Computed values

At the LC-ωPBE level, orthorhombic AlGaN2 (Pmn21) shows a theoretical direct band gap of 9.845 eV.
At the BEEF-vdW level, HfZrC (Pmn21) shows a DOS near EF (about ±0.2 eV) of 0.671 states/eV per atom.
According to r2SCAN meta-GGA, Sr3CaMg2 (P4/mmm) (on the lattice of Ba3CaMg2) has a ρph(300 K) in the ab plane of 23.89 uOhm cm, a phonon-limited electrical resistivity ρc at 300 K of 24.18 uOhm cm, a λe-ph of 0.286 and an electron mean free path at 300 K of 8.277 nm.
At the PET-OMat-S+D3(BJ) (machine-learned potential) level, tetragonal MgCd2ZnS4 (P-42m) shows an aggregate shear-wave velocity VS of 2.253 km/s and a Debye temperature derived from elastic moduli of 265.7 K.
According to SCAN+rVV10, orthorhombic SiSn (Imm2) (-3% uniaxial strain along [001]) has a volume per atom of 28 Å^3/atom.
According to HSE06 hybrid DFT, YZrIn (P63/mmc) has an enthalpy of formation of -0.3 eV atom⁻¹.
Experiment gives Os (P63/mmc) a shear modulus of 275.2 GPa (single crystal, Hill average of measured single-crystal constants), a Young's modulus of 620 GPa (hexagonal, 298 K), a C11 of 749.5 GPa (single crystal, 300 K), a C12 of 229.9 GPa (single crystal, 300 K), a C13 of 217.8 GPa (single crystal, 300 K) and a C33 of 819.9 GPa (single crystal, 300 K). At the r2SCAN meta-GGA level, hexagonal Os (osmium) (P63/mmc) shows a Voigt–Reuss–Hill shear modulus of 272.8 GPa, a VRH Young's modulus of 677.5 GPa, an elastic constant C11 of 774.2 GPa, an elastic constant C12 of 263.2 GPa, an elastic constant C13 of 244.1 GPa and an elastic constant C33 of 890.0 GPa.
At the MACE-MPA-0+D3(BJ) (machine-learned potential) level, YBiO2I2 (P4mm) (+1% biaxial strain in the (001) plane) shows a softest optical mode frequency at q = 0 (negative if unstable) of 39.95 cm-1.
At the DFT (PBEsol) level, BeCd3Te4 (Cm) (remark: doubtful) shows a static k value of 11.
According to HSE06 hybrid DFT, tetragonal Mg2Zn3Te5 (I-4m2) has a theoretical band gap of 2.5 eV.
At the rVV10 level, monoclinic Sb2SeS3 (Cm) shows a bulk modulus B of 27 GPa.
When unstrained Nb (Im-3m) is measured, the volume is 18.07 Å³/atom (diffraction). At the GFN1-xTB (tight binding) level, body-centered cubic columbium (+0.75% uniaxial strain along [001]) shows a volume per atom of 19 Å^3/atom.
At the rVV10 level, rhombohedral HfTeH2 (R-3m) (on the lattice of HfSeH2) (remark: without LO-TO splitting) shows a highest-frequency Γ mode without LO–TO splitting of 1355 cm-1.
According to r2SCAN meta-GGA, tetragonal ScZr2Si (I-4m2) (on the lattice of ScZr2Al) has a DOS near EF (about ±0.2 eV) of 1.064 states/eV per atom, an average band velocity magnitude at EF of 2.567 10⁵ m/s, an unscreened plasma energy averaged over polarisation directions of 3.317 eV, an ωp (basal plane) of 3.627 eV, a c-axis Drude plasma frequency of 2.590 eV and a bulk resistivity × MFP, directional mean of 13.11 10⁻¹⁶ Ω m².
At the DFT (PBEsol) level, cubic AgPF6 (silver(I) hexafluorophosphate) (Fm-3m) shows a volume per atom of 17 Å^3/atom.
According to PET-OMat-S (machine-learned potential), Ti4PAsBi2 (P2/m) has an enthalpy of formation of -0.6 eV atom⁻¹.
According to PBEsol+D3(BJ), hexagonal N (elemental nitrogen) (P63/mmc) (remark: doubtful: it includes the strain energy of another functional's geometry) has a ΔE relative to Immm of 17.60 meV atom⁻¹.
At the DFT (PBEsol) level, monoclinic K2GeBr4 (C2/m) (-0.5% biaxial strain in the (001) plane) shows an E_strain of 0.147 meV atom⁻¹ and a mean in-plane normal stress in the tension-positive convention of -0.154 GPa.
Experimentally, ZnGeAs2 (I-42d) has a thermal conductivity of 0.11 W/(cm K), or 11 W/(m K) (300 K) and a thermal conductivity of 11 W/(m K) (300 K). According to PET-OMat-S (machine-learned potential), rhombohedral ZnGeAs2 (zinc germanium diarsenide) (R3m) (remark: metallic, and in good metals electrons carry most of the heat; the lattice part leaves out scattering by electrons, so may be too high) has a lattice thermal conductivity at 300 K, averaged over x, y and z of 10.26 W/(m K), a basal-plane (⊥ c) lattice thermal conductivity at T = 300 K of 11.73 W/(m K), a c-axis component of the lattice thermal conductivity tensor at 300 K of 7.318 W/(m K) and an isotropic average of the lattice thermal conductivity tensor at 300 K in the absence of isotopic disorder of 10.51 W/(m K).
According to PET-MAD-S 1.6 (machine-learned potential), orthorhombic K2CuI (Cmcm) has a bulk modulus B of 10 GPa.
At the HSE06 hybrid DFT level, cubic Co4AlSi3 (Im-3m) shows a ΔH_mix relative to CoSi (Pm-3m) and CoAl (Pm-3m) of -96.93 meV atom⁻¹, a Poisson's ratio (Voigt–Reuss–Hill average) of 0.287, a polycrystalline longitudinal sound velocity of 7.517 km/s, an aggregate shear-wave velocity VS of 4.106 km/s and a Debye temperature derived from elastic moduli of 621.0 K.
At the vdW-DF-cx level, tetragonal Ti3Co2Ga (P4/mmm) shows a DOS near EF (about ±0.2 eV) of 1.028 states/eV per atom.
At the DFT-LDA level, triclinic CdPb5S2Se4 (P1) (remark: doubtful) shows a CBM effective mass of 0.27 m_e.
At the rVV10 level, trigonal BSe (boron monoselenide) (P-3m1) shows a softest optical mode frequency at q = 0 (negative if unstable) of 126.0 cm-1.
According to r2SCAN meta-GGA, hexagonal KLuO2 (P63/mmc) has a static k value of 13.
In experiments on TiTe (P63/mmc), the volume is 20.34 Å³/atom (diffraction). At the BEEF-vdW level, TiTe (Pnma) shows a volume per atom of 22 Å^3/atom.
According to rVV10, orthorhombic AlCoRhNi (Pmmm) (remark: doubtful: the cell and its end members may not have kept one structure) has a ΔH_mix relative to AlCo2Ni (P4/mmm) and AlRh2Ni (P4/mmm) of 44.86 meV atom⁻¹.
At the OFR2 level, Cu2SiSe3 (Imm2) (remark: doubtful: it includes the strain energy of another functional's geometry) shows an enthalpy of formation of -0.3 eV atom⁻¹.
At the DFT (PBEsol) level, tetragonal NbZn2Ag (P4/mmm) shows a Debye temperature derived from elastic moduli of 326.5 K.
According to AM05, rhombohedral Zn3In2Te2 (R-3m) (on the lattice of Ni3In2Te2) has a theoretical band gap of 0.0 eV.
According to SCAN, Cs2GeCl5Br (I4mm) has a volume per atom of 31 Å^3/atom.
According to GAM, tetragonal Cu2GaAl3 (P-4m2) has a volume per atom of 16 Å^3/atom.